DFT results

Hg₂MgSe₆Zn₃ (space group P1), P1 ordering, 50% unlike pairs | HSE06@PBE | computed band gap: 1.46 eV
B20 ruthenium monosilicide, -2.25% (001) biaxial strain | GW (G₀W₀@PBEsol) (remark: doubtful: the step to a band edge, which was taken from another method's bands, may not hold here) | computed band gap: 0.19 eV [measured: unstrained RuSi (P213): band gap 0.31 eV (activated resistivity)]
L12 Au₃Ni | r2SCAN meta-GGA | computed band gap: 0.00 eV
HfO₈V₃ (space group C2/m) | LDA+U | computed band gap: 0.71 eV
SSeSn (space group P3m1) | DFT-LDA | computed band gap: 0.47 eV [measured: SSeSn (alloy, P-3m1): band gap 1.59 eV (nanostructure, diffuse reflectance)]
Hf₂S₈TiZr (space group P-42m), under 10 GPa pressure | DFT (PBE) | computed band gap: 0.63 eV
O₅SbTa (space group Pm), -4.5% (001) biaxial strain | HSE06@PBE | computed band gap: 3.64 eV
CCrNTi (space group R3m) | optB88-vdW | computed band gap: 0.00 eV